Simulation summary

Formula & Symmetry & System & measured & Method & Calculated E$_{g}$ [eV] \\
\hline
AlTi$_{3}$ & #194 & - & band gap 0 eV (metallic, no gap) & DFT (LDA) & 0.00 \\
CaSb$_{2}$Sn$_{2}$ & #164 & - & - & DFT-PBE & 0.00 \\
zinc-blende BeTe & - & uniaxial [111] strain of -1% & unstrained BeTe (zinc blende, F-43m): band gap 2.8 eV (300 K, indirect, optical reflection) & GW (G₀W₀@PBE) & 2.65 \\
Cd$_{2}$SSe & #115 & - & - & HSE06@PBE & 1.63 \\
InN$_{2}$Sc & #123 & - & - & DFT-HSE06 & 1.70 \\
C$_{3}$Hf$_{2}$Zr & #164 & - & - & DFT (LDA) & 0.00 \\
Al$_{2}$InN$_{3}$ & #156 & - & - & DFT-PBE & 1.22 \\
fcc Li & - & - & Li (bcc, Im-3m): band gap 0 eV (a metal, no gap) & rVV10 & 0.00 \\
rock-salt CsF & Fm-3m & at 3 GPa & CsF (rock salt, Fm-3m) at ambient pressure: band gap 9.8 eV (mostly low-temperature values) & HSE06@PBE & 7.50 \\
zinc-blende SZn & - & - & band gap 3.6 eV (β, 0 K) & GW (G₀W₀@PBE) & 3.36 \\
AgCuGa & #156 & - & - & optB88-vdW & 0.00 \\
sphalerite SeZn & - & - & band gap 2.8 eV (0 K) & TPSS & 1.50 \\
AsGaInP$_{3}$ & #156 & - & - & HSE03 & 0.00 \\
C$_{3}$Ge$_{5}$ & #215 & - & - & GFN1-xTB (tight binding) & 0.00 \\
AlMo$_{2}$N & #194 & with the lattice vectors of Ti$_{2}$AlN & - & DFT-r2SCAN & 0.00 \\
O$_{2}$Rh & #136 & -4.5% (110) biaxial strain & - & DFT-r2SCAN & 0.00 \\
Al$_{3}$BaH$_{3}$Si$_{3}$Sr$_{2}$ & #146 & - & - & PBE0@PBE & 1.65 \\
gamma-BrCu & - & P = 1 GPa & BrCu (cubic, F-43m) at ambient pressure: band gap 2.94 eV (293 K) & B3LYP & 1.91 \\
B$_{2}$NP & #115 & uniaxial [001] strain of +0.5% & - & DFT (LDA) & 0.45 \\
cubic CdS & #216 & P = 2 GPa & CdS (β, zincblende, F-43m) at ambient pressure: band gap 2.5 eV & DFT-PBE & 1.08 \\
ScInGaN3 & P3m1 & - & - & DFT-HSE06 & 2.87 \\
AgMo$_{3}$ & #221 & - & - & DFT-PBEsol & 0.00 \\
rock-salt SrO & Fm-3m & -3% biaxial strain in the (001) plane, other dimensions held & unstrained SrO (Fm-3m): band gap 5.77 eV & DFT-PBE & 3.28 \\
galena (PbS) & - & +3% (001) biaxial strain & unstrained PbS (Fm-3m): band gap 0.41 eV (direct) & GW (G₀W₀@PBE) & 0.95 \\
rock-salt MgS & #225 & uniaxial [001] strain of +1% & - & HSE06@PBE & 3.83 \\
BeSnS2 & P3m1 & - & - & DFT (LDA) & 0.42 \\
zinc-blende AlAs & - & - & band gap 2.13 eV (indirect) & GW (G₀W₀@PBE) & 2.06 \\
hexagonal La$_{2}$O$_{2}$S & - & - & - & PBEsol+D3 & 2.97 \\
InGaNAs & P3m1 & - & - & DFT-HSE06 & 0.00 \\
zinc-blende InP & #216 & - & band gap 1.35 eV (cubic (-43m)) & GW (G₀W₀@PBE) & 1.20 \\
Li2GeN2 & I4/mmm & - & - & GW (G₀W₀@PBE) & 2.61 \\
defect chalcopyrite Ga$_{2}$HgS$_{4}$ & - & - & band gap 2.84 eV & HSE06@PBE & 2.69 \\